DFT results

Crystal & Space group & Case & Theory & Remark & Result & measured \\
\hline
cubic AuAgTi$_{6}$ & Fm$\bar{3}$m & neutral titanium-site vacancy ($\mathrm{V_{Ti}}$), 32-atom supercell, elemental reference states & PET-OMat-S (machine-learned potential) & - & defect formation energy 1.80 eV & - \\
cubic ordered In$_{0.75}$Ga$_{0.25}$N & P$\bar{4}$3m & neutral gallium on the indium site ($\mathrm{Ga_{In}}$), 32-atom supercell, elemental reference states & PBEsol & - & defect formation energy -0.98 eV & - \\
trigonal Al$_{6}$Cu$_{2}$Ru & P$\bar{3}$m1 & - & RPBE & - & N(E) within ~0.2 eV of E$_{F}$ 0.390 states/eV per atom & - \\
WSeTe & - & two-dimensional (2D) nanosheet & PBEsol & doubtful & electron affinity χ 3.87 eV & - \\
ZrTiO4 & P21/m & - & PBE & - & computed electronic band gap 3.50 eV & ZrTiO4 (alloy, Pbcn): band gap = 3.65 eV (diffuse reflectance at room temperature) \\
monoclinic Ga$_{3}$PAsSb & Cm & - & PBE & without LO-TO splitting & highest optical phonon frequency at Γ 333 cm-1 & - \\
rhombohedral ordered Ge$_{0.5}$Si$_{2.5}$N$_{4}$ & R$\bar{3}$m & neutral silicon-site vacancy ($\mathrm{V_{Si}}$) (4-fold site), 28 atoms per supercell & TPSS & - & computed maximum bandgap in the neighbourhood of the Fermi energy 2.165 eV; computed energy separation between the highest filled and lowest empty states 0.000 eV & - \\
orthorhombic ReMoS$_{2}$Te$_{2}$ & Imm2 & neutral native rhenium interstitial ($\mathrm{Re_{i}}$), 24 atoms per supercell & PBEsol & - & N(E) within ~0.4 eV of E$_{F}$ 0.388 states/eV per atom & - \\